Task: estimate the PBE+D3 result for Na3RbF4 (Cmmm) (ordered Imma structure with 42% unlike-atom pairs).
Answer: atomic volume 15.3 Å³ per atom

Q: What does PBEsol give for MgAl4SnN6 (Cm)?
A: The atomic volume is 11.5 Å³ per atom.

Q: What does LDA give for SnZrS2Te2 (P-6m2)?
A: The atomic volume is 24.1 Å³ per atom.

Task: estimate the PBEsol result for In2AlGaN4 (P3m1) (+1.6% uniaxial deformation along [11-20]).
Answer: atomic volume 13.2 Å³ per atom

Task: estimate the PBE result for Mg2CdZnS4 (Pm).
Answer: atomic volume 23.1 Å³ per atom

Task: estimate the PBEsol result for Fe3Pt2Pd3Ag4 (P2/m) (remark: not the ground state).
Answer: atomic volume 14.8 Å³ per atom

Task: estimate the SevenNet-0 (machine-learned potential) result for In3PSb2 (P3m1).
Answer: atomic volume 33.1 Å³ per atom

Task: estimate the MACE-MPA-0 (machine-learned potential) result for Ti3NbB4 (Pm) (biaxially strained by -1.2% in the (010) plane).
Answer: atomic volume 10.6 Å³ per atom

Task: estimate the PBE result for Ga4PBi2Sb (I-42m) (pressure: 2 GPa).
Answer: atomic volume 28.4 Å³ per atom

Task: estimate the PBEsol result for SnGeS4 (P-421m).
Answer: atomic volume 21.4 Å³ per atom

Task: estimate the r2SCAN result for Hg2Cd2S3Se (P3m1) (biaxially strained by -1% in the (11-20) plane).
Answer: atomic volume 26.4 Å³ per atom

Task: estimate the SevenNet-l3i5 (machine-learned potential) result for SiGe3 (P-4m2) (biaxially strained by +2.4% in the (001) plane).
Answer: atomic volume 23.4 Å³ per atom

Q: What does PBE give for Ta3Ga2 (P4/mbm) (biaxially strained by -1% in the (110) plane)?
A: The atomic volume is 16.5 Å³ per atom.

Q: What does SevenNet-0 (machine-learned potential) give for Pb3HfTi2O9 (Cmm2)?
A: The atomic volume is 13.8 Å³ per atom.

Task: estimate the PET-OMat-S (machine-learned potential) result for Al2AsSb (R3m).
Answer: atomic volume 26.8 Å³ per atom

Q: What does SevenNet-0 (machine-learned potential) give for α-gallium (biaxially strained by -0.5% in the (100) plane) (remark: doubtful: it relaxed to a cell whose proportions differ from the given one's by over 8%)?
A: The atomic volume is 20.2 Å³ per atom.
In the lab, unstrained Ga (Cmce) shows a volume of 19.47 Å³/atom (diffraction).

Task: estimate the PBEsol result for NbTeF2 (P4/mmm).
Answer: atomic volume 22.0 Å³ per atom

Q: What does PBEsol give for SrPbHf2O6 (P4/mmm)?
A: The atomic volume is 13.8 Å³ per atom.

Q: What does PET-OMAD-S (machine-learned potential) give for Te2MoO9 (P-3m1)?
A: The atomic volume is 14.4 Å³ per atom.

Q: What does MACE-MPA-0 (machine-learned potential) give for Ta5NbC6 (Cmmm)?
A: The atomic volume is 11.2 Å³ per atom.

Q: What does rigid-ion Morse (force field) give for ZrTi3O8 (P-4m2) (+1.5% uniaxial strain along [001])?
A: The atomic volume is 12.3 Å³ per atom.

Task: estimate the PBE result for CV2 (P-3m1) (biaxially strained by +2.25% in the (0001) plane).
Answer: atomic volume 11.3 Å³ per atom
In the lab, unstrained CV2 (Pbcn) shows a volume of 10.99 Å³/atom (diffraction).

Task: estimate the PBE+D3(BJ) result for MoWSe4 (P-3m1).
Answer: atomic volume 19.8 Å³ per atom

Task: estimate the PBE result for NaGa4 (I4/mmm) (biaxially strained by -1.2% in the (001) plane).
Answer: atomic volume 20.7 Å³ per atom
In experiments on unstrained NaGa4 (I4/mmm), the volume is 20.17 Å³/atom (diffraction).

Q: What does MACE-MPA-0 (machine-learned potential) give for NaNb2O5 (Cmmm)?
A: The atomic volume is 12.9 Å³ per atom.

Task: estimate the r2SCAN result for GaIn5P3As3 (P3m1).
Answer: atomic volume 26.1 Å³ per atom

Task: estimate the PBEsol result for cadmium chromium sulfide thiospinel (FM spin arrangement).
Answer: atomic volume 18.7 Å³ per atom
When CdCr2S4 (Fd-3m) is measured, the volume is 19.05 Å³/atom (diffraction).

Q: What does PET-MAD-S 1.6 (machine-learned potential) give for A-type scandia (+3.6% uniaxial deformation along [11-20])?
A: The atomic volume is 11.1 Å³ per atom.
As measured, unstrained Sc2O3 (Ia-3) has a volume of 11.96 Å³/atom (diffraction).

Task: estimate the r2SCAN+D3(BJ) result for WAsI (Pm) (-3% biaxial strain in the (001) plane).
Answer: atomic volume 22.5 Å³ per atom

Q: What does PW91 give for NaPt3Al (P6/mmm)?
A: The atomic volume is 17.7 Å³ per atom.

Task: estimate the r2SCAN result for Zr2NbCN2 (Cm) (ordered Cm structure with 44% unlike-atom pairs).
Answer: atomic volume 12.8 Å³ per atom

Task: estimate the r2SCAN+rVV10 result for Sc2GeSiO7 (Cm) (biaxially strained by -1.6% in the (001) plane).
Answer: atomic volume 11.7 Å³ per atom